Computed values

| formula | space group | case | experiment | theory | remark | result |
|---|---|---|---|---|---|---|
| Al2O3 | R3m | (11-20) surface, 4.5 Å film | bulk Al2O3 (R-3c): band gap 8.8 eV | DFT-r2SCAN | - | theoretical band gap Eg 3.60 eV |
| δ′-dititanium nitride | #141 | - | - | DFT (LDA) | - | density of states within about 0.4 eV of the Fermi energy 0.454 states/eV per atom |
| fluorite-type cobalt disilicide | - | point defect Ru_Co, site fraction 1/8 | - | PET-OMat-S (machine-learned potential) | - | substitution energy 0.81 eV |
| 1T-platinum(IV) selenide | #164 | point defect Sb_Se, (0001)-oriented, in-plane biaxial strain of -2%, 1 of 18 sites doped | - | DFT (LDA) | doubtful: the average over energy may be far from the value at the Fermi level itself, and can even change the other way | density of states within about 0.4 eV of the Fermi energy 0.268 states/eV per atom |